Calculated properties

a fit to the RPA's screening (on r2SCAN's bands) run on triclinic Na₄WO₅ [P1̄] finished: inverse screening length = 1.35 Å⁻¹
r²SCAN run on HfTe [P-6m2] finished: bulk modulus B0 = 108 GPa
r2SCAN+rVV10 run on monoclinic Sn₂SeS [P2₁/c] finished: magnetization M = 0.00 μ_B/atom
an optimally tuned hybrid (PBE-based) run on hexagonal Ca₂Mg₂CuAs₃ [P6₃/mmc] finished: short-range HFX fraction αSR (tuned) = 27.6 %, quadratic spread of the Wannier function used to tune the functional = 3.55 Å²
r²SCAN run on OsPS [P21/c], (100) surface finished: E_vac − EF = 4.98 eV
r2SCAN, for the best-conducting or the mean polarisation run on tetragonal ThPt₂Ge₂ [P4/nmm] (remark: above a zero of ε1 at 1.25 eV that is too damped to count) finished: first plasmon energy Ep (best-conducting or mean polarisation) = 16.12 eV
perturbation theory (r2SCAN) run on ilmenite-type CuVO₃ [R3̄] finished: ion-clamped dielectric constant passed to AMSET = 17.6
r²SCAN run on monoclinic SrGe(PO₄)₂ [C2/m] finished: magnetization M = 0.00 μ_B/atom
r²SCAN run on orthorhombic MnFe₆Si [Cmmm] finished: bulk modulus B0 = 163 GPa
r2SCAN+rVV10 run on triclinic CdSnGeAsP [P1] (remark: without scattering by electrons) finished: κ_lat along the a axis at 300 K from the phonon Boltzmann equation in r2SCAN = 3.92 W/(m·K), lattice thermal cond. κ_latt ∥ b (T = 300 K, r2SCAN, Boltzmann eq.) = 3.51 W/(m·K), lattice thermal conductivity along the c axis at 300 K (BTE, r2SCAN) = 2.60 W/(m·K), r2SCAN-BTE orientationally averaged lattice thermal conductivity at 300 K in the isotopically pure limit = 3.34 W/(m·K), maximum directional lattice thermal conductivity at 300 K from the Boltzmann transport equation with r2SCAN = 3.92 W/(m·K)
r2SCAN+rVV10 run on epsilon-CoSi, (100) facet, treated as non-magnetic finished: E_vac − EF = 4.62 eV [experiment: CoSi (P213): work function 4.87 eV (polycrystal)]
HSE06 run on LaCuAsO [P4/nmm] finished: ΔEf = -1.83 eV per atom
r2SCAN's bands fitted to HSE06's (with spin-orbit coupling) run on rhombohedral PbSnTe₂ [R3̄m] finished: Eg used (HSE06+SOC) = 0.06 eV
a model fitted to full electron-phonon transport (PBEsol, on bands fitted to HSE06's, with spin-orbit coupling) run on sphalerite ZnTe finished: p-type PF_max (averaged over directions, model fitted to full electron-phonon matrix elements) = 13 μW/(cm K²), maximum n-type power factor (direction-averaged, from a model fitted to full matrix elements) = 8.4 μW/(cm K²)
rev-vdW-DF2 run on La2C [R-3m], no spin finished: calculated density = 5.94 g/cm^3, D(EF) = 0.662 per eV per atom
HSE06 with independent particles run on trigonal AlGeO₃ [P3̄1m] finished: Abbe number νd calculated with HSE06 bands = 44.6, HSE06 high-frequency dielectric constant in the independent-particle approximation = 3.09, absorption coefficient α at λ = 193 nm from the HSE06 band structure = 23.25 per μm
DD-RSH-CAM with spin-orbit coupling run on monoclinic RbC₃O₃ [C2/m] finished: calculated excess of the smallest direct bandgap over the fundamental bandgap at the DD-RSH-CAM level = 0.00 eV
r2SCANh run on TmAgS2 [I41md] (remark: 4f moments left out) finished: magnetization M = 0.00 μ_B/atom
HSE06 run on tetragonal Cu₂GaAlS₄ [I4̄] finished: calculated energy band gap = 2.65 eV
r²SCAN run on Ta₂AlC MAX phase finished: 300 K resistivity of 8-nm-wide square nanowires calculated with the r²SCAN functional = 18.1 μΩ cm
r²SCAN run on hexagonal Co₂Al₅ [P6₃/mmc] finished: cell volume per atom = 13.5 A^3/atom [experiment: volume 13.67 Å³/atom (diffraction)]
r2SCAN's bands with HSE06's correction to the gap (with spin-orbit coupling) run on tetragonal ZnIn₂SnP₄ [I4̄], temperature: 600, carriers: electrons, doping: 19 finished: calculated fundamental gap including spin–orbit effects = 1.49 eV
r²SCAN run on Sr2CaGe2N2 [P21/m] finished: ΔEf = -0.83 eV per atom
Meep, on r2SCAN with the gap of HSE06 run on Y3GaO6 [Cmc21] finished: metalens zone efficiency at 365 nm = 51 %